Computed values

Formula  Space group  System  Method  Remark  Result  observed
FeCo2Pt  Pmm2  +0.8% uniaxial strain along [010]  PBEsol  -  maximum distance from Fe to its first-shell neighbors 2.638 angstrom; mean ε$_{trans}$ -0.204 %  -
SnO2  P3121  -  PBEsol  -  calculated E$_g$ 1.7 eV  SnO2 (phase not stated): band gap = 3.6 eV (bulk, approximate)
Al4As3Sb  Cm  +3% biaxial strain in the (010) plane  PBEsol  -  mean atomic volume 25 Å³ per atom  -
NbRu  Cmmm, no. 65  -  PET-OMat-S (machine-learned potential)  -  mean atomic volume 16 Å³ per atom  NbRu (P4/mmm): volume = 15.21 Å³/atom (diffraction)
CuGaO2  R3m  at 1.5 GPa  CHGNet 0.3.0 (machine-learned potential)  -  mean atomic volume 12 Å³ per atom  CuGaO2 (R-3m) at ambient pressure: volume = 11.32 Å³/atom (diffraction)
platinum digermanide (PtGe$_2$)  P6/mmm, no. 191  -  PBE  -  crystallographic density D$_x$ 10.82 g/cm^3; average nearest-neighbor distance 2.720 angstrom; length of lattice vector a 4.621 angstrom; cell length c 2.824 angstrom; min. NN distance for Pt 2.824 angstrom  -
ordered WS$_{0.25}$Se$_{1.75}$  P3m1, no. 156  -  HSE06@PBE  -  calculated lowest direct band-gap energy E$_{dir}$ 1.480 eV  -
Ba$_2$TiSnO$_6$  Pmm2, no. 25  +2.4% biaxial strain parallel to (100)  PBE  -  mean atomic volume 15 Å³ per atom  -
ordered GaSb$_{0.25}$As$_{0.75}$  P$\bar{4}$3m, no. 215  keeping the In$_4$SbAs$_3$ lattice  r2SCAN  -  bulk modulus K 19 GPa  -
LiAlNCl  R3m, no. 160  -  r2SCAN  -  calculated E$_g$ 4.9 eV  -
rutile-type iridium dioxide  -  -4.5% biaxial strain parallel to (001)  PBE  -  D(E) averaged from about 0.2 eV below to about 0.2 eV above E$_F$ 0.460 states/eV per atom; energy relative to the unstrained structure 69.77 meV per atom; mean in-plane normal stress in the tension-positive convention -24.32 GPa  -
rock-salt MgS  Fm-3m  +2.25% biaxial strain in the (111) plane  PBE+D3(BJ)  -  softest optical mode frequency at q = 0 (negative if unstable) 231.3 cm⁻¹; orientationally averaged electronic relative permittivity ε$_r$,∞ 5.431; n$_{avg}$ (long-wavelength limit, mean over directions) 2.330; linear birefringence (e-ray index minus o-ray index) -0.013  unstrained MgS (Fm-3m): refractive index = 2.271 (at 589 nm, 298 K); unstrained MgS (rock-salt, Fm-3m): electronic permittivity = 5.11
ordered In$_{0.25}$Ga$_{0.75}$Te  P3m1, no. 156  +3% biaxial (0001) strain at constant perpendicular cell length  PBE+D3(BJ)  -  energy relative to the unstrained structure 13.12 meV per atom; mean in-plane normal stress in the tension-positive convention 2.170 GPa  -
ordered Zr$_{0.5}$Ti$_{0.5}$SSe  P3m1, no. 156  -  PBE+D3(BJ)-ATM  without LO-TO splitting  top zone-centre optical mode 340 cm⁻¹  -
ordered Mg$_{0.25}$Cd$_{0.25}$Zn$_{0.5}$O  Pm, no. 6  +3% biaxial strain parallel to (100)  PBE+D3  -  calculated E$_g$ 0.8 eV  -
hcp gold  P6$_3$/mmc, no. 194  applied [1$\bar{1}$00]–[0001] shear of +1.8%  PBE  without LO-TO splitting  top zone-centre optical mode 130 cm⁻¹  -
Ge$_9$Si$_5$  R3m, no. 160  +0.8% biaxial strain parallel to (0001)  PBEsol  -  energy relative to the unstrained structure 1.579 meV per atom; mean in-plane normal stress in the tension-positive convention 1.481 GPa  -
PbCaZrRuO$_6$  F$\bar{4}$3m, no. 216  -  SevenNet-l3i5 (machine-learned potential)  -  mean atomic volume 13 Å³ per atom  -
ordered GaP$_{0.2}$As$_{0.8}$  R3m, no. 160  +1.5% biaxial strain parallel to (0001)  TPSS  -  m$_e$* 0.04 mₑ  -
MnCo$_3$PbGa$_3$  R3, no. 146  +2% biaxial strain parallel to (0001)  PBEsol  -  strain along the (0001) plane normal -2.651 %  -
Ti3SiGe4  P-43m  on the lattice of Sn3SiGe4  PBEsol  -  average nearest-neighbor distance 2.548 angstrom; ⟨d⟩ from the Ti site to its 4 NNs 2.611 angstrom  -
InGaAlP$_3$  P3m1, no. 156  +2% biaxial (0001) strain at constant perpendicular cell length  HSE06@PBE  -  calculated lowest direct band-gap energy E$_{dir}$ 1.725 eV  -
HgZnS2  R3m  -  LDA  without LO-TO splitting  top zone-centre optical mode 336 cm⁻¹  -
SnHfSiO6  P2  -  SevenNet-l3i5 (machine-learned potential)  -  softest optical mode frequency at q = 0 (negative if unstable) -75.27 cm⁻¹  -